Calculated properties

With r2SCAN+rVV10, we obtain for a (011)-oriented surface of As4PdSe8Tl2 (P-1) an ionization energy of 5.38 eV.

Calculations on Li5Os6ReRh6 (P3m1) with a learned potential, on a structure that the potential relaxed and DFT didn't yield an equilibrium volume V_0 from ML force field relaxation only (no DFT relaxation) of 13.65 A^3/atom, a MLIP formation energy (MLIP-relaxed structure, no DFT relaxation) of -0.048 eV atom⁻¹ and a MLIP energy above competing phases (MLIP-relaxed structure, no DFT relaxation) of 44 meV atom⁻¹.

Calculations on Ag2NiO6Te (Imma) with r2SCAN+U yield an E_form of -0.72 eV atom⁻¹.

Calculations on the (201) surface of CuPd3O4 (Cmmm) with r2SCAN+rVV10 yield a surface energy per unit area of 1.31 J/m².

With HSE06, we obtain for MgAl14O18(NO3)2(OH)6 (R-3) a calculated direct band gap of 2.85 eV.

With HSE06, we obtain for BaO6SnTe (P312) an a-axis lattice thermal conductivity at 300 K (BTE, HSE06) of 8.31 W/mK, a phononic thermal conductivity κ_ph parallel to the crystallographic b axis at 300 K from the BTE at the HSE06 level of 8.31 W/mK, a phonon thermal conductivity along c at 300 K from Boltzmann transport calculations with the HSE06 hybrid functional of 3.85 W/mK, a phonon mean free path at 50% cumulative lattice thermal conductivity at 300 K (BTE, HSE06) of 30.6 nm, a Tr(κ_L)/3 of the isotope-pure crystal at 300 K from the phonon Boltzmann equation with HSE06 of 6.93 W/mK and a fraction of the scattering of heat-carrying phonons arising from four-phonon (4ph) processes in an HSE06 Boltzmann transport calculation at 300 K of 8.4 %.

With r2SCAN+rVV10, we obtain for Cs2Ge2Te5 (P213) a modulus of elasticity in shear of 4 GPa and an elastic modulus (E) of 11 GPa.

With r2SCAN+rVV10, we obtain for GaKO2 (Ima2) a ρ of 3.85 g/cm3 and a cohesive energy of the solid of 4.45 eV atom⁻¹. Experimentally, GaKO2 (Pbca) has a density of 3.78 g/cm³.

With r2SCAN, from the Fermi surface, we obtain for Hf3V (Cmcm) an average unscreened plasma frequency of 2.11 eV.

Calculations on InO6Sc3 (Pcca) with r²SCAN yield a ρ of 4.70 g/cm3, an energy relative to the most stable decomposition products of 19 meV atom⁻¹ and a cohesive energy of the solid of 6.49 eV atom⁻¹.

Calculations on BaGa2La2O8Pb (P-1) with r²SCAN yield a volume per atom of 15.3 A^3/atom.

With PBEsol, we obtain for LaScPd2SnTe (P-4m2) a bulk modulus of 89 GPa.

With Boltzmann equation in r2SCAN, we obtain for NdGd3Ge4O14 (R-3m) (temperature: 300) (remark: without scattering by spins) an average lattice thermal conductivity at 300 K (r2SCAN) of 4.4 W/mK, a smallest eigenvalue of the κ_L tensor at 300 K (r2SCAN-BTE) of 4.24 W/mK and a highest-to-lowest directional ratio of lattice thermal conductivity κ_l at 300 K obtained by solving the BTE with r2SCAN force constants of 1.12.

With r2SCAN+rVV10, we obtain for BaCu2O4 (Fmmm) a volume per atom of 15.3 A^3/atom.

With Boltzmann equation in r2SCAN+U, we obtain for KNaNi2O4 (C2/m) a wave-like tunneling fraction of the lattice thermal conductivity at 300 K from the Boltzmann transport equation with r2SCAN+U of 2.00 % and a mean relative phonon linewidth at 300 K (BTE, r2SCAN+U) of 1.90 %.

With r2SCAN+rVV10, we obtain for GeMg2P2Se (I-4m2) a volume per atom of 23.1 A^3/atom.

Calculations on Ba2ZnN2 (I4/mmm) with Boltzmann equation in r2SCAN yield a fractional contribution of intermode tunnelling to κ_ph at T = 300 K from the phonon Boltzmann equation in r2SCAN of 6.48 %, a highest-to-lowest directional ratio of lattice thermal conductivity κ_l at 300 K obtained by solving the BTE with r2SCAN force constants of 1.23, a smallest eigenvalue of the κ_L tensor at 300 K (r2SCAN-BTE) of 2.65 W/mK, an average frequency-normalised phonon linewidth at 300 K (Boltzmann transport, r2SCAN) of 4.32 % and an average lattice thermal conductivity at 300 K from the Boltzmann transport equation with r2SCAN of 2.86 W/mK.

Calculations on CsAlSeS (P21/c) with r²SCAN yield a volume per atom of 33.1 A^3/atom.

With r²SCAN, we obtain for C2FeU (P4/nmm) (no spin) a volume per atom of 10.9 A^3/atom.

With r²SCAN, we obtain for IrRuScTi (F-43m) a ρ of 10.39 g/cm3, an energy relative to the most stable decomposition products of 48 meV atom⁻¹, a cohesive energy of the solid of 6.46 eV atom⁻¹ and a D(E_F) of 0.11 per eV per atom.

With r²SCAN, we obtain for Ca2N4Y3 (R-3m) (spin-orbit: if heavy) a phonon-limited resistivity at 300 K along the most conductive direction (r2SCAN, with any spin-orbit correction) of 8.37 μΩ·cm, a maximum-to-minimum directional resistivity ratio from r2SCAN with any spin-orbit coupling correction of 225.16, a phonon-limited resistivity at 77 K from the Ziman formula (r2SCAN, including any spin-orbit correction) of 0.85 μΩ·cm, a phonon-limited TCR at 300 K (r2SCAN, including any SOC correction) of 0.429 % per K, a Drude momentum relaxation time of electrons at 300 K in r2SCAN, with any spin-orbit coupling correction included of 108.7 fs and a plasma frequency (r2SCAN, with any SOC correction) of 1.90 eV.

Calculations on Bi3LaSr3 (R3c) (temperature: 300) with Boltzmann equation in r2SCAN+rVV10 yield an average lattice thermal conductivity at 300 K from the Boltzmann transport equation with r2SCAN of 1.29 W/mK, a smallest eigenvalue of the κ_L tensor at 300 K (r2SCAN-BTE) of 1.21 W/mK, a highest-to-lowest directional ratio of lattice thermal conductivity κ_l at 300 K obtained by solving the BTE with r2SCAN force constants of 1.21, an average frequency-normalised phonon linewidth at 300 K (Boltzmann transport, r2SCAN) of 1.55 % and a fractional contribution of intermode tunnelling to κ_ph at T = 300 K from the phonon Boltzmann equation in r2SCAN of 11.29 %.

Calculations on GeRb (P-43n) with HSE06 yield a calculated direct band gap of 1.68 eV.

With Boltzmann equation in PET-MAD, on a structure that the potential relaxed and DFT didn't, we obtain for InK5Se4 (Pbca) (temperature: 300) a relative weight of the Wigner coherence term in κ_lat at 300 K (BTE with an ML interatomic potential) of 52.80 %, a four-phonon scattering fraction for heat-carrying phonons at 300 K (BTE, MLIP) of 10.2 %, a Λ_50 at 300 K (phonon BTE, MLIP) of 11.8 nm, a lattice thermal conductivity along the a axis at 300 K from the Boltzmann transport equation with a machine learning interatomic potential of 0.38 W/mK, a MLIP-BTE κ_l ∥ b at 300 K of 0.41 W/mK and a c-axis lattice thermal conductivity at 300 K from the Boltzmann transport equation with a machine-learned potential of 0.39 W/mK.

Calculations on CoNi3 (P63/mmc) with r²SCAN yield a volume per atom of 10.6 A^3/atom.

With r²SCAN, we obtain for Ga2GeN4O3Sn2 (P63/mmc) an E_form of -0.72 eV atom⁻¹.

Calculations on F6MnPd2 (C2/m) with r2SCAN+U (remark: the magnetic order is undecided) yield a largest atom-resolved magnetic moment of 4.17 μB, a magnetization of 0.00 T and a magnetic energy difference ΔE = E_other − E_FM (lowest-energy other order) of -59.2 meV per magnetic atom.

Calculations on a (110)-oriented surface of BC2ClF12OS (P1) with r2SCAN+D4 yield a surface energy per unit area of 0.07 J/m².

Calculations on P4Th3 (I-43d) with HSE06 yield a calculated electronic band gap of 0.67 eV. Experimentally, P4Th3 (I-43d) has a band gap of 0.44 eV (experimental value quoted from Schoenes et al.).

With r2SCAN+rVV10, we obtain for α-Al2S4Zn an E_form of -1.22 eV atom⁻¹.

Calculations on Ba3C (P63/mcm) with r2SCAN+D3 yield an E_form of 0.27 eV atom⁻¹.

With phonons alone in r2SCAN, at 300 K, we obtain for CaY2Cu15 (P6/mmm) (spin-orbit: if heavy) a ρ_ph(300 K) from r2SCAN with any SOC correction of 9.94 μΩ·cm and a r2SCAN electron mean free path at 300 K, including any spin-orbit correction of 11.5 nm.